First-principles data

PET-OMat-S (machine-learned potential) run on intermetallic Fe2NiRu5 (I4/mmm, no. 139) finished: shear modulus (Hill average) = 136.1 GPa, Young's modulus (Hill average) = 328.4 GPa, elastic constant C11 = 308.1 GPa, elastic constant C12 = 121.2 GPa, elastic constant C13 = 128.8 GPa, elastic constant C33 = 305.1 GPa
PET-OMAD-S (machine-learned potential) run on aluminum tantalum germanide AlTaGe (P4/nmm, no. 129) finished: shear modulus (Hill average) = 41.71 GPa, Young's modulus (Hill average) = 112.8 GPa, elastic constant C11 = 142.6 GPa, elastic constant C12 = 131.1 GPa, elastic constant C13 = 80.90 GPa, elastic constant C33 = 295.1 GPa
MACE-MPA-0+D3(BJ) (machine-learned potential) run on C2 Ca1 N2 S1 Se1 (P-1, no. 2) finished: shear modulus (Hill average) = 8.56 GPa, Young's modulus (Hill average) = 22.68 GPa, highest zone-centre vibration of the computed cell = 2058 cm⁻¹, Poisson's ratio (Hill average) = 0.325, longitudinal speed of sound in a polycrystal = 3.587 km/s, transverse speed of sound in a polycrystal = 1.827 km/s
DFT (PBEsol) run on Al2 B1 Ga1 Sb4 (Pmm2, no. 25) finished: shear modulus (Hill average) = 33.64 GPa, Young's modulus (Hill average) = 85.10 GPa, Poisson's ratio (Hill average) = 0.265, Vickers hardness (empirical estimate) = 5.079 GPa, longitudinal speed of sound in a polycrystal = 4.595 km/s, transverse speed of sound in a polycrystal = 2.598 km/s
DFT (r2SCAN) run on zirconium tin oxide ZrSnO4 (I41md, no. 109) finished: shear modulus (Hill average) = 96.05 GPa, Young's modulus (Hill average) = 249.9 GPa, highest zone-centre vibration of the computed cell = 773.2 cm⁻¹, energy of mixing from SnO2 and ZrO2 in the P42/mnm structure = 34.59 meV/atom, Poisson's ratio (Hill average) = 0.301, longitudinal speed of sound in a polycrystal = 7.473 km/s
SevenNet-0 (machine-learned potential) run on As1 B1 Si2 (I-42d, no. 122) finished: shear modulus (Hill average) = 24.80 GPa, Young's modulus (Hill average) = 67.41 GPa, elastic constant C11 = 109.5 GPa, elastic constant C12 = 66.56 GPa, elastic constant C13 = 67.14 GPa, elastic constant C33 = 98.25 GPa
DFT (r2SCAN) run on Nb3Co (Pm-3n) finished: shear modulus (Hill average) = 89.04 GPa, Young's modulus (Hill average) = 233.0 GPa, elastic constant C11 = 389.3 GPa, elastic constant C12 = 109.7 GPa, elastic constant C44 = 65.29 GPa, Poisson's ratio (Hill average) = 0.308
PET-MAD-S 1.6 (machine-learned potential) run on intermetallic V6MoRh (Cmmm, no. 65) finished: shear modulus (Hill average) = 61.39 GPa, Young's modulus (Hill average) = 164.9 GPa, Poisson's ratio (Hill average) = 0.344, longitudinal speed of sound in a polycrystal = 5.774 km/s, transverse speed of sound in a polycrystal = 2.818 km/s, elastic Debye temperature = 395.4 K
PET-OMat-S (machine-learned potential) run on intermetallic NbAuAl2 (P4/mmm, no. 123) finished: shear modulus (Hill average) = 65.57 GPa, Young's modulus (Hill average) = 169.9 GPa, elastic constant C11 = 208.6 GPa, elastic constant C12 = 123.0 GPa, elastic constant C13 = 96.62 GPa, elastic constant C33 = 202.2 GPa
MACE-MPA-0 (machine-learned potential) run on Ge2 O3 (P21/c, no. 14) finished: shear modulus (Hill average) = 52.01 GPa, Young's modulus (Hill average) = 132.4 GPa, Poisson's ratio (Hill average) = 0.273, longitudinal speed of sound in a polycrystal = 5.491 km/s, transverse speed of sound in a polycrystal = 3.067 km/s, elastic Debye temperature = 448.9 K
DFT (PBEsol) run on As2 In4 P1 Sb1 (P-42m, no. 111) finished: shear modulus (Hill average) = 25.20 GPa, Young's modulus (Hill average) = 65.40 GPa, elastic constant C11 = 76.47 GPa, elastic constant C12 = 42.65 GPa, elastic constant C13 = 42.77 GPa, elastic constant C33 = 76.08 GPa
SevenNet-l3i5 (machine-learned potential) run on intermetallic Ir5Rh3 (P4/mmm, no. 123) finished: shear modulus (Hill average) = 105.3 GPa, Young's modulus (Hill average) = 282.6 GPa, elastic constant C11 = 462.5 GPa, elastic constant C12 = 173.9 GPa, elastic constant C13 = 255.0 GPa, elastic constant C33 = 390.4 GPa
MACE-MPA-0 (machine-learned potential) run on indium gallium aluminum antimonide InGaAlSb3 (Cc, no. 9) finished: shear modulus (Hill average) = 22.30 GPa, Young's modulus (Hill average) = 57.70 GPa, Poisson's ratio (Hill average) = 0.294, Vickers hardness (empirical estimate) = 3.367 GPa, longitudinal speed of sound in a polycrystal = 3.898 km/s, transverse speed of sound in a polycrystal = 2.106 km/s
SevenNet-l3i5 (machine-learned potential) run on B1 Li1 S4 Si1 (I-4, no. 82) finished: shear modulus (Hill average) = 24.84 GPa, Young's modulus (Hill average) = 62.38 GPa, elastic constant C11 = 70.44 GPa, elastic constant C12 = 17.07 GPa, elastic constant C13 = 36.18 GPa, elastic constant C33 = 66.62 GPa
PET-MAD-S 1.6 (machine-learned potential) run on Ge2 O8 Ta1 Y1 (I-4, no. 82) finished: shear modulus (Hill average) = 90.19 GPa, Young's modulus (Hill average) = 237.1 GPa, elastic constant C11 = 394.8 GPa, elastic constant C12 = 169.7 GPa, elastic constant C13 = 132.0 GPa, elastic constant C33 = 289.8 GPa
MACE-MPA-0 (machine-learned potential) run on calcium magnesium telluride CaMg2Te3 (Immm, no. 71) finished: shear modulus (Hill average) = 24.19 GPa, Young's modulus (Hill average) = 60.76 GPa, Poisson's ratio (Hill average) = 0.256, longitudinal speed of sound in a polycrystal = 4.032 km/s, transverse speed of sound in a polycrystal = 2.310 km/s, elastic Debye temperature = 249.3 K
MACE-MPA-0 (machine-learned potential) run on intermetallic TiTaMnNi (F-43m, no. 216) finished: shear modulus (Hill average) = 54.90 GPa, Young's modulus (Hill average) = 149.4 GPa, elastic constant C11 = 249.2 GPa, elastic constant C12 = 144.1 GPa, elastic constant C44 = 56.52 GPa, Poisson's ratio (Hill average) = 0.361
MACE-MPA-0 (machine-learned potential) run on barium silver germanide BaAgGe3 (I4mm, no. 107) finished: shear modulus (Hill average) = 18.94 GPa, Young's modulus (Hill average) = 50.81 GPa, elastic constant C11 = 72.75 GPa, elastic constant C12 = 44.23 GPa, elastic constant C13 = 41.39 GPa, elastic constant C33 = 80.72 GPa
PET-OMat-S (machine-learned potential) run on RbRhF6 (R-3m) finished: shear modulus (Hill average) = 5.45 GPa, Young's modulus (Hill average) = 14.59 GPa, elastic constant C11 = 26.12 GPa, elastic constant C12 = 14.04 GPa, elastic constant C13 = 6.68 GPa, elastic constant C33 = 29.10 GPa
MACE-MPA-0 (machine-learned potential) run on S3 Se2 Te1 Tl3 Y3 (Cm, no. 8) finished: shear modulus (Hill average) = 15.95 GPa, Young's modulus (Hill average) = 40.82 GPa, highest zone-centre vibration of the computed cell = 227.2 cm⁻¹, Poisson's ratio (Hill average) = 0.279, longitudinal speed of sound in a polycrystal = 2.964 km/s, transverse speed of sound in a polycrystal = 1.640 km/s
PET-OMAD-S (machine-learned potential) run on W5NbRh2 (P-4m2) finished: shear modulus (Hill average) = 98.90 GPa, Young's modulus (Hill average) = 265.0 GPa, elastic constant C11 = 507.5 GPa, elastic constant C12 = 163.5 GPa, elastic constant C13 = 164.7 GPa, elastic constant C33 = 482.2 GPa
PET-OMat-S (machine-learned potential) run on intermetallic CaEu2Zn2Ga (I4mm, no. 107) finished: shear modulus (Hill average) = 23.31 GPa, Young's modulus (Hill average) = 56.73 GPa, highest zone-centre vibration of the computed cell = 160.5 cm⁻¹, energy of mixing from Ca3Zn2Ga and Eu3Zn2Ga in the P4/mmm structure = -3.878 meV/atom, Poisson's ratio (Hill average) = 0.217, longitudinal speed of sound in a polycrystal = 3.332 km/s
GFN1-xTB (tight binding) run on RuNi3Si8 (Pm-3m) finished: shear modulus (Hill average) = 13.79 GPa, Young's modulus (Hill average) = 39.70 GPa, elastic constant C11 = 114.8 GPa, elastic constant C12 = 107.3 GPa, elastic constant C44 = 30.45 GPa, Poisson's ratio (Hill average) = 0.440
MACE-MPA-0 (machine-learned potential) run on Sc4RhPd3 (P4/mmm) finished: shear modulus (Hill average) = 37.23 GPa, Young's modulus (Hill average) = 100.2 GPa, elastic constant C11 = 150.4 GPa, elastic constant C12 = 85.52 GPa, elastic constant C13 = 89.20 GPa, elastic constant C33 = 141.9 GPa
DFT (PBEsol) run on calcium hafnium vanadium oxide CaHfV2O8 (I-4m2, no. 119) finished: shear modulus (Hill average) = 55.93 GPa, Young's modulus (Hill average) = 149.0 GPa, elastic constant C11 = 264.8 GPa, elastic constant C12 = 56.21 GPa, elastic constant C13 = 91.61 GPa
PET-OMat-S (machine-learned potential) run on Ag1 Cd1 Cu1 S4 Sn1 (I-4, no. 82) finished: shear modulus (Hill average) = 19.01 GPa, Young's modulus (Hill average) = 51.28 GPa, elastic constant C11 = 68.74 GPa, elastic constant C12 = 46.40 GPa, elastic constant C13 = 50.42 GPa, elastic constant C33 = 77.55 GPa
SevenNet-0 (machine-learned potential) run on intermetallic Co2FeSn3 (Cmmm, no. 65) (remark: not the ground state) finished: shear modulus (Hill average) = 38.97 GPa, Young's modulus (Hill average) = 105.5 GPa, Poisson's ratio (Hill average) = 0.354, longitudinal speed of sound in a polycrystal = 4.522 km/s, transverse speed of sound in a polycrystal = 2.150 km/s, elastic Debye temperature = 277.9 K
PET-MAD-S 1.6 (machine-learned potential) run on Bi3 Cd2 Li4 Mg2 Sb1 (Fmm2, no. 42) finished: shear modulus (Hill average) = 23.47 GPa, Young's modulus (Hill average) = 58.17 GPa, highest zone-centre vibration of the computed cell = 306.5 cm⁻¹, energy of mixing from Li2MgCdBi2 and Li2MgCdSb2 in the P-4m2 structure = -0.165 meV/atom, Poisson's ratio (Hill average) = 0.239, longitudinal speed of sound in a polycrystal = 3.496 km/s
PET-OMAD-S (machine-learned potential) run on C40 CrSi2 (P6222, no. 180) finished: shear modulus (Hill average) = 142.2 GPa, Young's modulus (Hill average) = 345.4 GPa, elastic constant C11 = 402.5 GPa, elastic constant C12 = 70.01 GPa, elastic constant C13 = 121.5 GPa, elastic constant C33 = 383.9 GPa [experiment: shear modulus 147 GPa, Young's modulus 347 GPa, C11 372.2 GPa (single crystal), C12 45.3 GPa (single crystal), C13 82.6 GPa (single crystal), C33 385.2 GPa (single crystal)]
PET-MAD-S 1.6 (machine-learned potential) run on intermetallic RhPtZnCd (Pmmm, no. 47) finished: shear modulus (Hill average) = 55.30 GPa, Young's modulus (Hill average) = 148.8 GPa, Poisson's ratio (Hill average) = 0.345, longitudinal speed of sound in a polycrystal = 4.255 km/s, transverse speed of sound in a polycrystal = 2.067 km/s, elastic Debye temperature = 278.8 K
PET-MAD-S 1.6 (machine-learned potential) run on niobium vanadium ruthenium nitride NbV2RuN4 (P3m1, no. 156) finished: shear modulus (Hill average) = 179.0 GPa, Young's modulus (Hill average) = 448.5 GPa, elastic constant C11 = 463.6 GPa, elastic constant C12 = 198.0 GPa, elastic constant C13 = 181.6 GPa, elastic constant C33 = 707.1 GPa
Stillinger-Weber (force field) run on Hg7 S4 Se3 (R3m, no. 160) finished: shear modulus (Hill average) = 21.67 GPa, Young's modulus (Hill average) = 58.10 GPa, elastic constant C11 = 91.56 GPa, elastic constant C12 = 47.81 GPa, elastic constant C13 = 43.04 GPa, elastic constant C33 = 95.37 GPa